{"compound": "orthorhombic CaO4SiSr", "space_group": "No. 62", "system": "site: Sr", "method": "PBEsol ΔSCF, scaled to measurement", "estimated energy of the first Ce³⁺ 4f–5d absorption band [eV]": 3.43}
{"compound": "monoclinic AlCuGe2P4", "space_group": "No. 7", "system": "(010) surface, slab: large", "method": "the study of adsorption in HSE06+D4 (starting from r²SCAN's structures)", "energy of adsorption of hydrogen from D4-corrected HSE06 [eV]": -0.54}